Computed values

With r²SCAN, we obtain for monoclinic Zn6MgO7 (space group Cm, #8) an a of 14.01 Å, a unit-cell parameter b of 3.224 Å and a cell parameter along the c axis of 7.882 Å.

With HSE06, we obtain for hexagonal Zn6Zr2Sc (space group P6/mmm, #191) a calculated band gap E_g of 0.0 eV.

With HSE06, we obtain for monoclinic V2BaO6 (space group C2/m, #12) a calculated largest eigenvalue gap in the neighborhood of the Fermi level of 4.471 eV and a calculated energy of the lowest unoccupied state relative to the highest occupied state of 4.471 eV.

Calculations on a neutral Ti-on-Zn antisite (next to 1 Ti, 6 Zn and 7 Zr) in Zr5TiZn6 (space group Cmmm) (36-atom cell) with r²SCAN yield a N(E) within ~0.4 eV of E_F of 0.701 states/eV per atom.

Calculations on I_Se (next to 2 Ca and 4 La) in orthorhombic La3CaSe4 (space group Cmmm, #65) (1 out of 16) with PBEsol yield a N(E) within ~0.4 eV of E_F of 0.538 states/eV per atom.

With SCAN+rVV10, we obtain for hexagonal CuSe2 (space group P63/mmc, #194) (remark: doubtful: it includes the strain energy of another functional's geometry) a ΔE_f of -0.1 eV per atom. When CuSe2 (Pnnm) is measured, the formation enthalpy is -43.1 kJ/mol (at 298 K, by calorimetry).

With r²SCAN, we obtain for a (1 1 0)-oriented surface of C54 TiSi2 (6.2 Å thick) a N(E) within ~0.2 eV of E_F of 0.433 states/eV per atom.

With PBEsol, we obtain for a (0 1 0)-oriented surface of monoclinic MoVAs4 (space group Cm, #8) (4.9 Å thick) a work function of 4.6 eV.

Calculations on a (1 0 1)-oriented surface of tetragonal Sn4AuIr (space group P4/mmm, #123) (3.8 Å thick) with PBEsol (remark: doubtful) yield a N(E) within ~0.2 eV of E_F of 0.805 states/eV per atom.

With LDA, we obtain for monoclinic Zn3Cd2Se2Te3 (space group Cm, #8) a calculated largest eigenvalue gap in the neighborhood of the Fermi level of 0.584 eV and a calculated energy of the lowest unoccupied state relative to the highest occupied state of 0.584 eV.

Calculations on Sb substituting for Sn (site 2 of 2) in SnGe5 (space group P1) (1 in 6) with HSE06 yield a calculated energy of the lowest unoccupied state relative to the highest occupied state of 0.000 eV.

With HSE06, we obtain for a (0 0 1)-oriented surface of orthorhombic CuNaF3 (space group Pnma, #62) (5.4 Å thick) (remark: doubtful: two programs disagree under PBEsol) a magnetic moment of 0.2 Bohr magnetons per atom.